First-principles data

| Formula | Space group | System | experiment | Method | Remark | Result |
|---|---|---|---|---|---|---|
| tetragonal BaPdSiGe2 | I4mm, #107 | (100)-plane biaxial strain: +3% | - | r²SCAN | - | volume per atom 21.7 A^3/atom |
| trigonal Ti3MoAl2C2 | P3m1, #156 | - | - | HSE06 | - | volume per atom 13.4 A^3/atom |
| trigonal TiMoS3Se | P3m1, #156 | - | - | PBEsol+DMFT | - | largest persistent d-electron local moment in the paramagnet 0.041 μ_B; max. instantaneous d moment 1.750 μ_B; quasiparticle mass enhancement 1.093 |
| orthorhombic NaLi2Zr3Rh3Sn3 | Imm2, #44 | - | - | r²SCAN | - | volume per atom 17.2 A^3/atom |
| tetragonal Na2GeN2 | I4/mmm, #139 | (100)-plane biaxial strain: -1.5% | - | HSE06 | - | volume per atom 16.1 A^3/atom |
| monoclinic Sr6AsN | C2/m, #12 | - | - | HISS | - | calculated energy gap 0.00 eV |
| trigonal BaCa2Bi2 | P-3m1, #164 | - | - | HSE06 | doubtful | electron band mass 0.47 m0 |
| alpha-lanthanum dicarbide | - | - | volume = 16.95 Å³/atom (diffraction) | SevenNet-0 (machine-learned potential) | - | volume per atom 17.1 A^3/atom |
| rhombohedral PtCoO2 | R-3m, #166 | P = 10 GPa | - | r²SCAN | - | volumetric strain -3.529 % |
| monoclinic CoPt3 | C2/m, #12 | (001)-plane biaxial strain: +3.6% | unstrained Co0.25Pt0.75 (Pm-3m): saturation moment per atom = 0.7 μB | LDA | - | magnetic moment per atom 0.72 Bohr magnetons per atom |
| monoclinic MgCdZn2TeS3 | Cm, #8 | - | - | HISS | - | calculated energy gap 2.56 eV |
| hexagonal Ti2Nb3CN4 | P-6m2, #187 | - | - | HSE06 | doubtful: it includes the strain energy of another functional's geometry | formation energy -1.12 eV atom⁻¹ |